DFT results

Crystal	Space group	Case	measured	Functional	Remark	Result
Cu$_{3}$ScO$_{6}$	Cmmm, #65	-1.5% axial strain in the [010] direction	-	r2SCAN	-	average DOS within approximately ±0.2 eV of the Fermi level 0.655 states/eV per atom; E(ε) − E(0) 1.957 meV per atom; uniaxial stress σ (positive in tension) -3.877 GPa
SnPd$_{5}$	Pmmn, #59	-	-	BLYP	-	calculated E$_{g}$ 0.00 eV
TiV2NbO8	P2/m	at 2.5 GPa	-	LDA	-	calculated E$_{g}$ 0.00 eV
C$_{50}$H$_{48}$N$_{6}$Se$_{2}$	P$\bar{1}$, #2	-	-	r2SCAN+D3(BJ)	-	V/N 9.8 A^3/atom
TlBiF$_{6}$	Fm$\bar{3}$m, #225	-	-	HLE17	-	hole eff. mass (directional harmonic avg.) 0.921 m_e
tungsten(VI) oxide	P6/mmm, #191	-	-	r2SCAN	without LO-TO splitting	ω$_{max}$(Γ) 879 cm-1
CaSc2O4	Pnma	+4.5% uniaxial strain along [010]	-	PBE0	-	calculated E$_{g}$ 5.94 eV
HgLi$_{3}$Ir$_{8}$Ge$_{4}$	I4/mmm, #139	-	-	HSE06	-	calculated E$_{g}$ 0.00 eV
C$_{6}$H$_{6}$O$_{7}$	P2$_{1}$2$_{1}$2$_{1}$, #19	-	-	evGW@r2SCAN	-	calculated E$_{g}$ 9.08 eV
ordered In$_{0.75}$Ga$_{0.25}$Te$_{0.5}$Se$_{0.5}$	R3m, #160	ε$_{biax}$ = -2.4% in the (0001) plane	-	HSE06+D3	-	lattice parameter a 4.013 Å; lattice parameter c 53.06 Å; theoretical density 5.569 g/cm3; ⟨d$_{NN}$⟩ 2.679 Å; shortest Ga–X distance (X in the first shell) 2.543 Å; maximum first-shell Ga–neighbour separation r$_{max}$ 2.629 Å
arsenic pentachloride	P2$_{1}$/c, #14	-	-	optPBE-vdW	-	hole eff. mass (directional harmonic avg.) 3.572 m_e
magnesium orthogermanate	Cmc2$_{1}$, #36	-	Mg2GeO4 (Fd-3m): highest zone-centre phonon = 777 cm⁻¹ (powder, Raman)	rigid-ion Morse (force field)	without LO-TO splitting	ω$_{max}$(Γ) 829 cm-1
Ga$_{2}$K$_{2}$As$_{3}$	P2$_{1}$/c, #14	-	volume = 25.95 Å³/atom (diffraction)	HSE06	-	V/N 26.5 A^3/atom
Al5As3Se3	Pmm2	at 1.5 GPa	-	r2SCAN	-	average electron effective mass 0.33 m_e
barium metaniobate	Pmma, #51	ε$_{biax}$ = +1.6% in the (010) plane	unstrained BaNb2O6 (C2221): band gap = 3.77 eV (powder, diffuse reflectance)	TPSSh	-	calculated E$_{g}$ 2.72 eV
NpAsS	P4/nmm, #129	ε$_{biax}$ = +1.5% in the (001) plane	-	PBEsol	-	average DOS within approximately ±0.2 eV of the Fermi level 1.829 states/eV per atom; spin polarisation near the Fermi level 85.98 %; highest spin moment of any atom 3.558 μB; E(ε) − E(0) 7.249 meV per atom; avg. in-plane stress (+ = tension) 3.921 GPa